Calculated properties

Crystal	Space group	Case	expt.	Method	V/N [A^3/atom]
Zr3Ge3N8	C2	-0.5% biaxial strain in the (100) plane	-	PBEsol	12.6
CuNbO3	R-3c, #167	+1% (0001) biaxial strain	unstrained CuNbO3 (C2/m): volume 13.54 Å³/atom (diffraction)	SevenNet-l3i5+D3(BJ) (machine-learned potential)	11.3
CHf2N4Zr3	R-3m, #166	-1% (0001) biaxial strain	-	PBEsol	11.7
CrNiO4	Cmcm, #63	+0.5% axial strain in the [100] direction	unstrained CrNiO4 (Cmcm): volume 11.51 Å³/atom (diffraction)	r2SCAN	11.4
CoFe3Ni8	P2/m, #10	+3% (010) biaxial strain	-	LDA	10.5
C6HfNbTa4	P3m1, #156	-2.4% axial strain in the [11-20] direction	-	PET-OMat-S (machine-learned potential)	11.3
ordered AlP0.25Sb0.25As0.5	I-4, #82	+2.4% (110) biaxial strain	-	MACE-MPA-0 (machine-learned potential)	24.7
CdSSe4	Pmn2_1, #31	-0.8% axial strain in the [100] direction	-	PBE+D3(BJ)	30.9